Simulation summary

With r²SCAN, we obtain for SnGe3Te4 in Pmmm an enthalpy of formation of -0.05 eV per atom.

With r²SCAN, we obtain for In6AlP5Sb2 in R3m, rhombohedral (+2.4% biaxial strain in the (0001) plane) a strain energy of 11.71 meV/atom and an average in-plane stress (tensile positive) of 2.769 GPa.

With PBEsol, we obtain for Sc4Ag2NiAl in R-3m an incompressibility of 95 GPa.

With r2SCAN-L, we obtain for Ti5In4Ga in P4/mmm, tetragonal (-3% uniaxial strain along [110]) a near-Fermi-level density of states (DOS, window half-width ≈ 0.2 eV) of 0.775 states/eV per atom.

Calculations on WOBr4 in I4 with rev-vdW-DF2 yield an average electron effective mass of 0.80 m_e.

With PET-MAD-S 1.6+D3(BJ) (machine-learned potential), we obtain for FrRbNaSb in P-3m1, trigonal an elastic stiffness constant C44 of 8.84 GPa, a Poisson's ratio (Voigt–Reuss–Hill average) of 0.252, a polycrystalline longitudinal sound velocity of 2.360 km/s, a polycrystalline transverse sound velocity of 1.359 km/s and a Θ_D (elastic) of 128.1 K.

With r²SCAN, we obtain for Mn2IrCo2PdGa2 in P4mm, tetragonal a calculated bandgap energy of 0.00 eV.

With r²SCAN, we obtain for Y5Ge2O12 in C2/m, monoclinic a lattice constant a of 12.24 Å, a b-axis lattice constant of 5.732 Å, a c-axis lattice parameter of 7.203 Å, a crystal density of 5.376 g/cm³, an average nearest-neighbor distance of 2.078 Å and an interaxial angle β in the conventional cell of 107.1 deg.

With LDA, we obtain for Ca8Co in Fm-3m (+1.5% uniaxial strain along [110], other dimensions held) a calculated bandgap energy of 0.00 eV.

With r²SCAN, we obtain for TiNi2Ga in P4/mmm an atomic volume of 12.7 Å³ per atom. Experiment gives TiNi2Ga (Fm-3m) a volume of 12.71 Å³/atom (diffraction).

Calculations on Sn2SeTe in Pmn21, orthorhombic (on the lattice of Ge2SeTe) with rev-vdW-DF2 yield a near-Fermi-level density of states (DOS, window half-width ≈ 0.2 eV) of 0.090 states/eV per atom.

With r²SCAN, we obtain for PdAu in R-3m (+1.5% biaxial strain in the (11-20) plane) a lattice constant a of 2.877 Å, a c-axis lattice parameter of 14.01 Å, a crystal density of 15.29 g/cm³, an average nearest-neighbor distance of 2.812 Å, a shortest Au–X distance (X in the first shell) of 2.812 Å and a longest Au bond length in the first coordination shell of 2.877 Å.

With GFN1-xTB (tight binding), we obtain for gamma-Ti3O5 in C2/c a near-Fermi-level density of states (DOS, window half-width ≈ 0.4 eV) of 1.382 states/eV per atom.

With HSE06, we obtain for NiVO4 in C2/m, monoclinic (+3% uniaxial strain along [010]) (remark: doubtful) a calculated bandgap energy of 0.91 eV.

Calculations on Ba3CaHf2S8 in P-3m1, trigonal with HSE06 yield an atomic volume of 29.7 Å³ per atom.

Calculations on Cd2HfTiO6 in R3, rhombohedral with HSE06 yield a calculated minimum vertical band gap of 4.761 eV.